We ran PBE on Ta₂Co (I4/mcm, tetragonal) (+1% (001) biaxial strain) and found that its mean atomic volume is 15.7 Å³ per atom. In experiments on unstrained Ta2Co (I4/mcm), the volume is 15.49 Å³/atom (diffraction).
We ran PBE on ordered Ba₀.₅Sr₀.₅TiO₃ (P4/mmm, tetragonal) (-1.5% (001) biaxial strain) and found that its mean atomic volume is 12.4 Å³ per atom.
When ordered Sc₀.₅Al₀.₅N (C2/m, monoclinic) (-0.8% (010) biaxial strain) is calculated with MACE-MPA-0+D3(BJ) (machine-learned potential), the mean atomic volume is 9.7 Å³ per atom.
When ordered Ba₀.₅Sr₀.₅ZrO₃ (Pmm2, orthorhombic) (under uniaxial strain of -3% in the [001] direction) is calculated with PBEsol, the mean atomic volume is 14.1 Å³ per atom.
We ran non-SCC DFTB (tight binding) on SiO₂ (I4₁/amd, tetragonal) (under uniaxial strain of -2.4% in the [100] direction) and found that its mean atomic volume is 8.1 Å³ per atom. Experiment gives unstrained SiO2 (P3121) a volume of 12.56 Å³/atom (diffraction).
We ran LDA on CdZnSSe (P3m1) and found that its mean atomic volume is 22.9 Å³ per atom.
When Hf₅Ga₃ (P6₃/mcm, hexagonal) (-2.4% (0001) biaxial strain) is calculated with PBEsol, the mean atomic volume is 18.4 Å³ per atom. In experiments on unstrained Hf5Ga3 (P63/mcm), the volume is 19.48 Å³/atom (diffraction).
When ordered TiSe₀.₅Te₁.₅ (P3m1, trigonal) is calculated with rev-vdW-DF2, the mean atomic volume is 26.9 Å³ per atom.
When MgGeN₂ (R3m, rhombohedral) is calculated with revPBE+D3(BJ), the mean atomic volume is 12.2 Å³ per atom.
When Ti₃VB₄ (Pm, monoclinic) (+1% (001) biaxial strain) is calculated with vdW-DF2, the mean atomic volume is 10.9 Å³ per atom.
We ran PBE on MoNiSi (F4̄3m, cubic) and found that its mean atomic volume is 14.7 Å³ per atom.
We ran CHGNet 0.3.0 (machine-learned potential) on awaruite (FeNi₃) (-2% (001) biaxial strain) and found that its mean atomic volume is 10.8 Å³ per atom. Experiment gives unstrained FeNi3 (Pm-3m) a volume of 11.14 Å³/atom (diffraction).
We ran PBE on L21 ScPd₂In and found that its mean atomic volume is 17.9 Å³ per atom.
When LiEuIr (Pnma, orthorhombic) is calculated with PBE+U, the mean atomic volume is 20.6 Å³ per atom.
We ran PBE+U on CaF2 (P42/mnm) and found that its mean atomic volume is 16.3 Å³ per atom. As measured, CaF2 (Fm-3m) has a volume of 13.50 Å³/atom (100 K, diffraction).
When ordered Al₀.₅Ga₀.₅As (Pmn2₁, orthorhombic) is calculated with PBEsol, the mean atomic volume is 23.0 Å³ per atom.
We ran r2SCAN+D3(BJ) on HfSSe (R3m) and found that its mean atomic volume is 23.5 Å³ per atom.
When SnGeSi₄O₁₂ (C2, monoclinic) is calculated with PBE, the mean atomic volume is 14.2 Å³ per atom.
We ran PBEsol on tetragonal LaC2 (I4/mmm) and found that its mean atomic volume is 16.5 Å³ per atom. In the lab, it shows a volume of 16.95 Å³/atom (diffraction).
We ran PET-MAD-S 1.6 (machine-learned potential) on HfN (P63/mmc) and found that its mean atomic volume is 11.5 Å³ per atom. When HfN (Fm-3m) is measured, the volume is 11.53 Å³/atom (diffraction).
When rutile-type VF₂ is calculated with PBEsol, the mean atomic volume is 12.1 Å³ per atom. Experiment gives VF2 (P42/mnm) a volume of 12.44 Å³/atom (diffraction).
When CSi₁₅ (Amm2, orthorhombic) is calculated with PET-OMAD-S (machine-learned potential), the mean atomic volume is 18.5 Å³ per atom.
When orthorhombic InS is calculated with LDA, the mean atomic volume is 22.4 Å³ per atom. Experiment gives it a volume of 23.29 Å³/atom (diffraction).
When Ni₂CuSn (Ama2, orthorhombic) (-2.4% (001) biaxial strain) is calculated with PET-MAD-S 1.6 (machine-learned potential), the mean atomic volume is 12.7 Å³ per atom. Experimentally, unstrained Ni2CuSn (Fm-3m) has a volume of 13.05 Å³/atom (diffraction).
When ordered AlP₀.₅As₀.₅ (Pmn2₁, orthorhombic) is calculated with GFN1-xTB (tight binding), the mean atomic volume is 21.5 Å³ per atom.
We ran rev-vdW-DF2 on Ge₂Ga₂Se₅ (P3̄m1, trigonal) and found that its mean atomic volume is 22.2 Å³ per atom.
We ran PET-OMat-S (machine-learned potential) on Ba₂LaSbO₆ (R3̄, rhombohedral) (+1% (0001) biaxial strain) and found that its mean atomic volume is 16.8 Å³ per atom.
When ordered Mg₀.₂Zn₀.₈O (R3̄m, rhombohedral) (-0.5% (0001) biaxial strain) is calculated with MACE-MPA-0 (machine-learned potential), the mean atomic volume is 10.0 Å³ per atom.
When GaAlO₃ (I4/mcm, tetragonal) is calculated with r2SCAN, the mean atomic volume is 9.4 Å³ per atom.
When Ni₅Ge₃ (C2/c, monoclinic) (under 20 GPa) is calculated with PET-OMAD-S (machine-learned potential), the mean atomic volume is 10.9 Å³ per atom.
We ran MACE-MPA-0 (machine-learned potential) on Fe₃Co₂Ni (P2/m, monoclinic) (-1% (100) biaxial strain) and found that its mean atomic volume is 11.5 Å³ per atom.
When rock-salt VC (Fm3̄m, cubic) is calculated with PBE, the mean atomic volume is 9.0 Å³ per atom. As measured, it has a volume of 9.14 Å³/atom (diffraction).